Task: estimate the PET-OMat-S+D3(BJ) (machine-learned potential) result for InGaTe2 (P63mc) (remark: without LO-TO splitting).
Answer: highest Γ-point phonon frequency 240 cm⁻¹

Task: estimate the DFT (PBE) result for LiNbO$_3$ (Pm$\bar{3}$m, #221) (remark: without LO-TO splitting).
Answer: highest Γ-point phonon frequency 535 cm⁻¹
Experiment gives LiNbO3 (R-3) a highest zone-centre phonon of 738 cm⁻¹ (powder, Raman scattering).

Q: What does BLYP give for β-HgS (on the lattice of CdS) (remark: without LO-TO splitting)?
A: The highest Γ-point phonon frequency is 154 cm⁻¹.
Experimentally, HgS (F-43m) has a highest zone-centre phonon of 177 cm⁻¹ (film, optical spectra).

Task: estimate the SevenNet-0 (machine-learned potential) result for hcp Sn (P6$_3$/mmc, #194) (at 4.5 GPa) (remark: without LO-TO splitting).
Answer: highest Γ-point phonon frequency 88 cm⁻¹
Experiment gives Sn (β-Sn, I41/amd) a highest zone-centre phonon of 126.6 cm⁻¹ (Γ5 mode, zero-pressure value of fit to pressure data, Raman spectroscopy).

Task: estimate the MS2 result for a 2D sheet of MoTe$_2$ (remark: without LO-TO splitting).
Answer: highest Γ-point phonon frequency 300 cm⁻¹

Q: What does MACE-MPA-0 (machine-learned potential) give for AlAsGa$_2$P$_2$ (P3m1, #156) (remark: without LO-TO splitting)?
A: The highest Γ-point phonon frequency is 418 cm⁻¹.

Task: estimate the PBE+D3 result for AgBiF$_4$ (R$\bar{3}$m, #166) (remark: without LO-TO splitting).
Answer: highest Γ-point phonon frequency 401 cm⁻¹

Q: What does PET-OMat-S (machine-learned potential) give for antifluorite Na$_2$S (-1.6% biaxial strain in the (001) plane) (remark: without LO-TO splitting)?
A: The highest Γ-point phonon frequency is 208 cm⁻¹.

Q: What does DFT-LDA give for GeO$_2$Pb (P4mm, #99) (remark: without LO-TO splitting)?
A: The highest Γ-point phonon frequency is 459 cm⁻¹.

Q: What does DFT (PBEsol) give for Al2AsSb (R3m) (remark: without LO-TO splitting)?
A: The highest Γ-point phonon frequency is 356 cm⁻¹.

Q: What does DFT (PBEsol) give for Al$_2$PtRh (P4/mmm, #123) (remark: without LO-TO splitting)?
A: The highest Γ-point phonon frequency is 394 cm⁻¹.

Task: estimate the DFT (PBE) result for a sheet of Zn2NBr (remark: without LO-TO splitting).
Answer: highest Γ-point phonon frequency 586 cm⁻¹

Task: estimate the MACE-MPA-0 (machine-learned potential) result for AlB$_4$GaMn$_4$ (Cmmm, #65) (remark: without LO-TO splitting).
Answer: highest Γ-point phonon frequency 815 cm⁻¹

Q: What does DFT (PBEsol) give for SiGe3 (P-4m2) (+1.2% biaxial strain in the (001) plane) (remark: without LO-TO splitting)?
A: The highest Γ-point phonon frequency is 388 cm⁻¹.

Q: What does PET-OMAD-S+D3(BJ) (machine-learned potential) give for AlYO3 (P3m1) (at 2 GPa) (remark: without LO-TO splitting)?
A: The highest Γ-point phonon frequency is 717 cm⁻¹.

Task: estimate the MACE-MPA-0+D3(BJ) (machine-learned potential) result for InSbSe$_2$Te (R3m, #160) (+1% biaxial strain in the (0001) plane) (remark: without LO-TO splitting).
Answer: highest Γ-point phonon frequency 190 cm⁻¹

Task: estimate the MACE-MPA-0 (machine-learned potential) result for LiNbO3-type MgTiO3 (R3c) (remark: without LO-TO splitting).
Answer: highest Γ-point phonon frequency 787 cm⁻¹
When MgTiO3 (R-3) is measured, the highest zone-centre phonon is 714 cm⁻¹ (powder, 293 K, Raman spectroscopy).

Task: estimate the MACE-MPA-0 (machine-learned potential) result for In3Na5O4 (Cmmm) (remark: without LO-TO splitting).
Answer: highest Γ-point phonon frequency 387 cm⁻¹

Task: estimate the GFN1-xTB (tight binding) result for Sn3Si5 (Amm2) (remark: without LO-TO splitting).
Answer: highest Γ-point phonon frequency 466 cm⁻¹

Task: estimate the PET-OMat-S (machine-learned potential) result for wurtzite InSb (P6$_3$mc, #186) (+1.5% shear strain between [0001] and [11-20]) (remark: without LO-TO splitting).
Answer: highest Γ-point phonon frequency 163 cm⁻¹
Measurements on unstrained InSb (F-43m) find a highest zone-centre phonon of 184.8 cm⁻¹.

Task: estimate the DFT-LDA result for rutile O$_2$Ti (remark: without LO-TO splitting).
Answer: highest Γ-point phonon frequency 820 cm⁻¹
In experiments on it, the highest zone-centre phonon is 826 cm⁻¹ (rutile, B2g, highest Raman-active mode).

Q: What does rigid-ion Morse (force field) give for Ba$_2$O$_6$TiZr (P4mm, #99) (-2% biaxial strain in the (110) plane) (remark: doubtful; without LO-TO splitting)?
A: The highest Γ-point phonon frequency is 978 cm⁻¹.

Q: What does PET-OMat-S (machine-learned potential) give for Ti2CrMoAl12 (P4/mmm) (remark: without LO-TO splitting)?
A: The highest Γ-point phonon frequency is 368 cm⁻¹.

Q: What does DFT (PBEsol) give for FeRu$_2$Si (Fm$\bar{3}$m, #225) (remark: without LO-TO splitting)?
A: The highest Γ-point phonon frequency is 306 cm⁻¹.

Task: estimate the DFT-LDA result for GaBN2 (P-6m2) (remark: without LO-TO splitting).
Answer: highest Γ-point phonon frequency 1079 cm⁻¹

Q: What does GFN1-xTB (tight binding) give for SiGe (Pmma) (+2.4% uniaxial strain along [001]) (remark: without LO-TO splitting)?
A: The highest Γ-point phonon frequency is 423 cm⁻¹.
Experimentally, Si0.5Ge0.5 (diamond-type random alloy, Fd-3m) has a highest zone-centre phonon of 490 cm⁻¹ (film, 300 K, Raman scattering).

Q: What does PET-OMAD-S (machine-learned potential) give for NbS$_4$Sb (Cmmm, #65) (remark: without LO-TO splitting)?
A: The highest Γ-point phonon frequency is 359 cm⁻¹.

Task: estimate the PBE+D3(BJ) result for ordered In$_{0.5}$Ga$_{0.5}$Se (R3m, #160) (remark: without LO-TO splitting).
Answer: highest Γ-point phonon frequency 263 cm⁻¹

Task: estimate the PBE+D3(BJ) result for ordered Ga$_{0.5}$Al$_{0.5}$Sb (P3m1, #156) (remark: without LO-TO splitting).
Answer: highest Γ-point phonon frequency 320 cm⁻¹

Task: estimate the GFN1-xTB (tight binding) result for ordered AlP$_{0.6}$As$_{0.4}$ (R3m, #160) (remark: without LO-TO splitting).
Answer: highest Γ-point phonon frequency 431 cm⁻¹

Task: estimate the vdW-DF-cx result for Al$_2$KNaTe$_4$ (I422, #97) (remark: without LO-TO splitting).
Answer: highest Γ-point phonon frequency 341 cm⁻¹

Q: What does PET-OMat-S (machine-learned potential) give for rock-salt ScS (Fm-3m) (remark: without LO-TO splitting)?
A: The highest Γ-point phonon frequency is 304 cm⁻¹.